PBEsol gives trigonal Cd2MgS4Zn [P3m1, No. 156] (-3.6% [11-20] uniaxial strain) an atomic volume of 22 Å³ per atom. PET-OMAD-S (machine-learned potential) predicts that cubic MoO3Pb [Pm-3m, No. 221] (at 20 GPa) has an atomic volume of 12 Å³ per atom. LDA gives orthorhombic Ag3Cu3Sn2 [Pmm2, No. 25] (+1.5% equibiaxial strain in (100)) an atomic volume of 16 Å³ per atom. PET-OMat-S (machine-learned potential) gives orthorhombic AuCoLaNb [Amm2, No. 38] an atomic volume of 21 Å³ per atom. PBEsol gives rhombohedral BiLi2NbO6 [R3, No. 146] an atomic volume of 12 Å³ per atom. In the lab, O3PbSn (Fd-3m) at ambient pressure shows a volume of 15.39 Å³/atom (diffraction). PBE gives cubic perovskite O3PbSn (at 6 GPa) an atomic volume of 14 Å³ per atom. PBEsol gives Pd5PbSn [R3m] an atomic volume of 18 Å³ per atom. PET-OMat-S (machine-learned potential) predicts that tetragonal GaNaSe2 [I4/mcm, No. 140] has an atomic volume of 24 Å³ per atom.